First-principles data

- beta-sodium azide, under biaxial strain of +1.6% in the (0001) plane: DFT-r2SCAN calculated band-gap energy 4.5 eV
- Na4HCl3 (Pm-3m): rSCAN calculated band-gap energy 4.8 eV
- rutile-type zinc fluoride: GW (G0W0@PBEsol) calculated band-gap energy 7.1 eV [experiment: band gap = 7.0 eV]
- zinc-blende GaP (F-43m), -1% biaxial strain in the (001) plane: DFT (LDA) calculated band-gap energy 1.3 eV [experiment: unstrained GaP (F-43m): band gap = 2.26 eV (approximate)]
- rock-salt NaCl (Fm-3m), at 6 GPa: GW (G0W0@PBE) calculated band-gap energy 8.8 eV [experiment: NaCl (NaCl structure, Fm-3m) at ambient pressure: band gap = 8.5 eV (approximate value)]
- rock-salt magnesium oxide: DFT-PBE calculated band-gap energy 4.2 eV [experiment: band gap = 8.0 eV (NaCl type)]
- NaNbS2 (P63/mmc): GW (G0W0@PBEsol) calculated band-gap energy 1.0 eV
- BaMg2Sb2 (P-3m1): LDA (VWN) calculated band-gap energy 0.8 eV
- rock-salt hafnium nitride, uniaxial [110] strain of +1.6%, laterally clamped: DFT-PBEsol calculated band-gap energy 0.0 eV [experiment: unstrained HfN (Fm-3m): band gap = 0 eV (a metal, no gap)]
- GaAlN2 (P3m1): HSE06@PBE calculated band-gap energy 4.2 eV
- KO3Br (R3m), under biaxial strain of +1.2% in the (0001) plane: HSE06@PBE calculated band-gap energy 5.1 eV
- zinc-blende cadmium telluride: GW (G0W0@PBE) calculated band-gap energy 1.4 eV [experiment: band gap = 1.44 eV (cubic, direct)]
- rock-salt strontium sulfide (Fm-3m): HSE06@PBE calculated band-gap energy 3.5 eV [experiment: band gap = 4.1 eV (298 K)]
- 3C-silicon carbide (F-43m), uniaxial [001] strain of -2%: GW (G0W0@LDA) calculated band-gap energy 2.0 eV [experiment: unstrained SiC (3C, F-43m): band gap = 2.2 eV (298 K)]
- GaBP2 (R3m), +3% uniaxial strain along [11-20]: HSE06@PBE calculated band-gap energy 0.9 eV
- zinc-blende beryllium telluride: DFT-r2SCAN calculated band-gap energy 2.4 eV [experiment: band gap = 2.7 eV (zincblende)]
- CrB-type nickel monoboride, under biaxial strain of +2% in the (001) plane: LDA (VWN) calculated band-gap energy 0.0 eV [experiment: unstrained NiB (Cmcm): band gap = 0 eV (metallic, no gap)]
- wurtzite BP (P63mc), at 6 GPa: vdW-DF-cx calculated band-gap energy 0.9 eV [experiment: BP (adamantine, F-43m) at ambient pressure: band gap = 2.0 eV (300 K)]
- perovskite potassium magnesium fluoride: GW (G0W0@PBEsol) calculated band-gap energy 11.4 eV
- Ti3AlC (Pm-3m), -2.25% biaxial strain in the (001) plane: DFT-PBE calculated band-gap energy 0.0 eV
- M'-type yttrium tantalate: HSEsol calculated band-gap energy 5.5 eV [experiment: optical gap = 5.1 eV (at an unstated temperature, from absorption and luminescence, on a powder)]
- zinc-blende aluminum phosphide, strained +2.25% in shear between [001] and [110]: DFT-PBE calculated band-gap energy 1.5 eV [experiment: unstrained AlP (F-43m): band gap = 2.45 eV (300 K, indirect)]
- lithium nitrate (R-3c): PBE+D4 calculated band-gap energy 3.0 eV
- AlSb (F-43m): PBE0 calculated band-gap energy 2.5 eV [experiment: band gap = 1.6 eV (zincblende, 0 K)]
- frankdicksonite (barium fluoride): GW (G0W0@PBE) calculated band-gap energy 9.6 eV [experiment: band gap = 11.0 eV (cubic fluorite)]
- ilmenite cadmium titanate (R-3): PBE0 calculated band-gap energy 5.4 eV [experiment: CdTiO3 (R-3): band gap = 4.0 eV (film, 151.04 nm, UV-Vis transmission)]
- ZrPtGe (F-43m), at 12 GPa: SCAN calculated band-gap energy 1.6 eV
- NiBe (Pm-3m): SCAN calculated band-gap energy 0.0 eV
- zinc-blende indium arsenide: HSEsol calculated band-gap energy 0.3 eV [experiment: band gap = 0.36 eV (zinc blende)]
- Cs4Cl3F (Pm-3m): WC calculated band-gap energy 4.6 eV
- Co3NiSi8 (Pm-3m): DFT-PBE calculated band-gap energy 0.0 eV
- Al2AsSb (P-4m2), at 3 GPa: GW (G0W0@PBEsol) calculated band-gap energy 1.2 eV